* orthorhombic nickel monosilicide in Pnma, (001) face, slab thickness = 11.0 Å: r2SCAN surface energy γ 2.0 J/m²
* cadmium platinum rhodium oxide (CdPtRh2O6) in Cmmm, neutral V_Rh, 30-site supercell, all Δμ = 0 relative to the elemental phases: optB88-vdW (remark: doubtful: it includes the strain energy of another functional's geometry) E_f 4.9 eV
* La6CoZn2 intermetallic in P-62m, Au_Zn, on 1 of 6 sublattice sites: PBEsol N(E) within ~0.4 eV of EF 1.174 states/eV per atom
* Zr3Co in Cmcm: r2SCAN atomic volume 20 Å³/atom; vs measured: volume 19.83 Å³/atom (diffraction)
* Ga3Bi intermetallic in P6_3/mmc, (0001) face, slab thickness = 9.2 Å: LDA theoretical Eg 0.0 eV
* barium zirconate in Imma: HLE16 theoretical largest energy gap near the Fermi level 3.564 eV, theoretical ε(lowest unoccupied) − ε(highest occupied) 3.564 eV; vs measured: BaZrO3 (cubic perovskite, Pm-3m): band gap 4.8 eV (powder, UV-visible spectroscopy)
* YRhPt in Imma, neutral Y vacancy, 36-atom cell: PBEsol (remark: doubtful: it relaxed to a cell whose proportions differ from the given one's by over 8%) N(E) within ~0.4 eV of EF 0.733 states/eV per atom
* Y8PtSe3S4 in R-3m, neutral V_Se, 32-site supercell, all Δμ = 0 relative to the elemental phases: r2SCAN E_f 4.4 eV
* Np2Rh2In intermetallic in P4/mbm, (100) face, slab thickness = 11.2 Å: PBEsol N(E) within ~0.2 eV of EF 2.737 states/eV per atom, DOS spin polarization near EF 76.02 %, maximum atom-resolved spin moment 3.417 μ_B
* lithium chromium bromide (LiCrBr4) in P2/m, free-standing 2D crystal, 1L: HISS theoretical Eg 2.9 eV
* tin telluride (SnTe5) in P2/m: r2SCAN theoretical Eg 0.0 eV
* CaMgLaAg intermetallic in P4mm, (110) face, slab thickness = 8.0 Å: mBEEF (remark: doubtful: it includes the strain energy of another functional's geometry) surface energy γ 0.7 J/m²
* La2OS2 in Ibam, neutral La_i, 30-site supercell, all Δμ = 0 relative to the elemental phases: PBEsol+D3 (remark: doubtful: it includes the strain energy of another functional's geometry) E_f 1.9 eV
* lanthanum nickel manganese germanide (La2Ni3MnGe4) in P-4m2, Al_Ge (site 1 of 3), on 1 of 16 sublattice sites: r2SCAN+rVV10 N(E) within ~0.4 eV of EF 0.530 states/eV per atom, DOS spin polarization near EF 2.74 %, total magnetization of the cell 14.62 μ_B, maximum atom-resolved spin moment 3.784 μ_B
* BaPtAl2 intermetallic in Cmcm, (001) face, slab thickness = 11.0 Å: r2SCAN theoretical Eg 0.0 eV
* Ta4Co3Ir3Al6 intermetallic in Fmm2: PBEsol magnetic moment per atom 0.1 μ_B/atom